MACE-MPA-0 (machine-learned potential) gives Ca9Te2Se (C2/m) a lowest optical phonon frequency at Γ (imaginary shown as negative) of 44.05 cm-1.

DFT-PBEsol gives Rb2PtSe2 (Immm) (on the lattice of Rb2PtS2) a lowest optical phonon frequency at Γ (imaginary shown as negative) of 47.97 cm-1, an average high-frequency dielectric constant of 6.367 and a directionally averaged long-wavelength refractive index of 2.523.

DFT-PBEsol gives LaScNi2Al4 (Amm2) a lowest optical phonon frequency at Γ (imaginary shown as negative) of 115.7 cm-1, an electron-phonon coupling constant λ of 0.935 and an electron mean free path at room temperature of 3.289 nm.

DFT-PBEsol predicts that Cd2Zn3S3Se2 (Imm2) has a lowest optical phonon frequency at Γ (imaginary shown as negative) of 42.56 cm-1.

DFT-r2SCAN predicts that CdPbGeO4 (Pmc2_1) (+1.6% biaxial strain in the (100) plane, other dimensions held) has a lowest optical phonon frequency at Γ (imaginary shown as negative) of 62.95 cm-1.

In the lab, unstrained InSb (zincblende, F-43m) shows a thermal conductivity of 18 W/(m K) (298 K). DFT-r2SCAN gives indium antimonide-I (+1% uniaxial strain along [110]) a lowest optical phonon frequency at Γ (imaginary shown as negative) of 172.1 cm-1, a κl,avg (300 K) of 15.86 W/(m K) and a lattice thermal conductivity (κxx + κyy + κzz)/3 at room temperature with one isotope per element of 15.97 W/(m K).

HSEsol+SOC predicts that KZrO3 (C2/m) has a lowest optical phonon frequency at Γ (imaginary shown as negative) of 98.51 cm-1.

DFT-PBEsol gives ordered Y2Se1.5S1.5 (Pmc2_1) (on the lattice of La4Se3S3) a lowest optical phonon frequency at Γ (imaginary shown as negative) of -25.43 cm-1.

HISS predicts that Nb2CoSi2 (Immm) has a lowest optical phonon frequency at Γ (imaginary shown as negative) of 128.5 cm-1.

DFT-HSE06 gives SrAuCuGe2 (I-4m2) (+0.75% biaxial strain in the (001) plane) a lowest optical phonon frequency at Γ (imaginary shown as negative) of 37.63 cm-1.

DFT-PBEsol gives ScAlN2 (R3m) (at 12 GPa) a lowest optical phonon frequency at Γ (imaginary shown as negative) of 147.3 cm-1, a κl,avg (300 K) of 76.34 W/(m K), a κL (⊥ c, 300 K) of 93.08 W/(m K), a lattice thermal conductivity in the c direction at room temperature of 42.84 W/(m K) and a lattice thermal conductivity (κxx + κyy + κzz)/3 at room temperature with one isotope per element of 76.39 W/(m K).

DFT (LDA) gives half-Heusler TiIrAs (at 8 GPa) a lowest optical phonon frequency at Γ (imaginary shown as negative) of 225.4 cm-1.

DFT-PBEsol gives Li2BiSbSe4 (P2/m) a lowest optical phonon frequency at Γ (imaginary shown as negative) of 47.67 cm-1.

DFT-HSE06 predicts that Ta2BeNb3 (R-3m) has a lowest optical phonon frequency at Γ (imaginary shown as negative) of -82.85 cm-1.

DFT-PBEsol predicts that RuCuAl (P-3m1) has a lowest optical phonon frequency at Γ (imaginary shown as negative) of 117.9 cm-1, a phonon resistivity ρph perpendicular to c at room temperature of 16.80 micro-ohm cm, a c-axis ρe-ph at room temperature of 14.19 micro-ohm cm, an electron-phonon coupling constant λ of 0.279 and an electron mean free path at room temperature of 7.435 nm.

PET-OMat-S (machine-learned potential) predicts that CaLa2Ir (R-3m) has a lowest optical phonon frequency at Γ (imaginary shown as negative) of 50.62 cm-1.

r2SCAN+D4 gives SrO2 (Cmcm) (-3% uniaxial strain along [100], other dimensions held) a lowest optical phonon frequency at Γ (imaginary shown as negative) of 74.65 cm-1, an average high-frequency dielectric constant of 2.712 and a directionally averaged long-wavelength refractive index of 1.647.

DFT-PBEsol gives Ga3B2Sb5 (R3m) a lowest optical phonon frequency at Γ (imaginary shown as negative) of 34.83 cm-1, a κl,avg (300 K) of 16.11 W/(m K), a κL (⊥ c, 300 K) of 18.66 W/(m K) and a lattice thermal conductivity (κxx + κyy + κzz)/3 at room temperature with one isotope per element of 16.66 W/(m K).

In experiments on CaZn2P2 (P-3m1), the thermal conductivity is 3.3 W/(m K) (295 K, experimental lattice thermal conductivity). DFT-r2SCAN gives CaZn2P2 (P-3m1) a lowest optical phonon frequency at Γ (imaginary shown as negative) of 91.94 cm-1, a κl,avg (300 K) of 6.769 W/(m K), a κL (⊥ c, 300 K) of 7.545 W/(m K), a lattice thermal conductivity in the c direction at room temperature of 5.217 W/(m K) and a lattice thermal conductivity (κxx + κyy + κzz)/3 at room temperature with one isotope per element of 6.996 W/(m K).

MACE-MPA-0+D3(BJ) (machine-learned potential) gives Cd3Zn2Se2Te3 (R3m) a lowest optical phonon frequency at Γ (imaginary shown as negative) of 20.23 cm-1.

MACE-MPA-0 (machine-learned potential) gives Ag3SbS2Te2 (C2) a lowest optical phonon frequency at Γ (imaginary shown as negative) of 26.91 cm-1.

DFT-r2SCAN gives ordered Hf0.5Zr0.5O2 (P-4m2) (at 2.5 GPa) a lowest optical phonon frequency at Γ (imaginary shown as negative) of 96.44 cm-1, a κl,avg (300 K) of 4.588 W/(m K), a κL (⊥ c, 300 K) of 5.005 W/(m K), a lattice thermal conductivity in the c direction at room temperature of 3.754 W/(m K) and a lattice thermal conductivity (κxx + κyy + κzz)/3 at room temperature with one isotope per element of 4.595 W/(m K).

SevenNet-l3i5 (machine-learned potential) gives FeCuN (P4/nmm) (at 8 GPa) a lowest optical phonon frequency at Γ (imaginary shown as negative) of 69.12 cm-1.

DFT-r2SCAN predicts that KYSeTe (R3m) has a lowest optical phonon frequency at Γ (imaginary shown as negative) of 97.85 cm-1, a κl,avg (300 K) of 3.369 W/(m K), a κL (⊥ c, 300 K) of 4.109 W/(m K), a lattice thermal conductivity in the c direction at room temperature of 1.887 W/(m K) and a lattice thermal conductivity (κxx + κyy + κzz)/3 at room temperature with one isotope per element of 3.445 W/(m K).